Simulation summary

formula; space group; method; result; observed
WTeO5; P21; HSE06; calculated smallest direct band-gap energy E_g,dir 3.59 eV; -
NaLiZnS2; P3m1; HSE06; calculated smallest direct band-gap energy E_g,dir 3.07 eV; NaLiZnS2 (alloy, P-3m1): band gap = 3.41 eV (UV-Vis transmission)
potassium zirconium fluoride K2ZrF6; C2/c, monoclinic; r²SCAN; calculated smallest direct band-gap energy E_g,dir 6.44 eV; -
Hg2CdP2; I212121; HSE06; "calculated smallest direct band-gap energy E_g,dir 3.26 eV; ρ_calc 3.00 g/cm3"; -